Simulation summary

## BaCr4O9 (P-6c2)
PBE+U results
volume: 15.4 Å³/atom

## γ-dicobalt silicate
PET-OMat-S (machine-learned potential) results
volume: 9.8 Å³/atom
lab value: Co2SiO4 (Pnma): volume 10.54 Å³/atom (diffraction)

## Cd3Se2Te (P3m1), P3m1-type order, 17% pairs of dissimilar atoms
PET-OMat-S (machine-learned potential) results
volume: 32.0 Å³/atom

## TaCo4Ni3Si4 (Pm)
GGA-PBE results
volume: 11.7 Å³/atom

## zircon-type LuVO4 (I41/amd), +3% uniaxial strain along [001]
GGA-PBE results
volume: 13.3 Å³/atom
lab value: unstrained LuVO4 (I41/amd): volume 12.80 Å³/atom (298 K, diffraction)

## Nb4S5Se3 (P3m1), +3% (0001) biaxial strain
PBE+D3(BJ) results
volume: 20.6 Å³/atom

## PbZnBiCl (P-6m2), +1% (0001) biaxial strain
rev-vdW-DF2 results
volume: 28.2 Å³/atom

## Ba2HfZrO6 (Fm-3m)
GGA-PBEsol results
volume: 14.5 Å³/atom

## HfNbTiN3 (Imm2)
GGA-PBEsol results
volume: 10.4 Å³/atom

## FeMn2 (P-3m1)
GGA-PBE results
remark: doubtful
volume: 10.6 Å³/atom

## InAg3O2 (Pmma)
GGA-PBEsol results
volume: 17.6 Å³/atom

## CuZrWO6 (P42nm), +2% biaxial strain in the (110) plane
GGA-PBEsol results
volume: 11.8 Å³/atom

## Mn2AlP3 (P-6m2), P = 9 GPa
MACE-MPA-0 (machine-learned potential) results
remark: doubtful: it relaxed to a cell whose proportions differ from the given one's by over 8%
volume: 12.6 Å³/atom

## In4Te2SeS (P3m1), -1.5% biaxial strain in the (0001) plane
vdW-DF-cx results
volume: 30.7 Å³/atom

## NaYAsBr (P4/mmm), -1% (001) biaxial strain
GGA-PBEsol results
volume: 24.0 Å³/atom

## ZrV3Si2Ge2 (Pm)
SevenNet-l3i5 (machine-learned potential) results
volume: 15.1 Å³/atom

## Ca2PbSnO6 (P4/mmm)
SevenNet-0 (machine-learned potential) results
volume: 14.3 Å³/atom

## elemental iron (I4/mmm)
DFT-LDA results
remark: doubtful: it relaxed to a cell whose proportions differ from the given one's by over 8%
volume: 9.6 Å³/atom
lab value: Fe (Im-3m): volume 11.70 Å³/atom (8 K, diffraction)

## LuAu3Al7 (R-3c), under uniaxial strain of -1% in the [11-20] direction
PET-OMat-S (machine-learned potential) results
volume: 17.8 Å³/atom
lab value: unstrained LuAu3Al7 (R-3c): volume 17.52 Å³/atom (diffraction)

## HfTi3O8 (C222)
SevenNet-0 (machine-learned potential) results
volume: 12.4 Å³/atom

## δ-tungsten mononitride, under uniaxial strain of -0.5% in the [1-100] direction
PET-OMat-S (machine-learned potential) results
volume: 10.3 Å³/atom
lab value: unstrained WN (P-6m2): volume 10.23 Å³/atom (diffraction)

## HfMoS5 (I4mm), P = 2 GPa
GGA-PBE results
volume: 33.6 Å³/atom

## Heusler TiFe2Sn (Fm-3m), +0.5% biaxial strain in the (001) plane
CHGNet 0.3.0 (machine-learned potential) results
volume: 13.8 Å³/atom
lab value: unstrained TiFe2Sn (Fm-3m): volume 14.01 Å³/atom (diffraction)

## K5AuO2I2 (Pbam), P = 4 GPa
WC results
volume: 24.2 Å³/atom
lab value: K5AuO2I2 (Pbam) at ambient pressure: volume 27.84 Å³/atom (diffraction)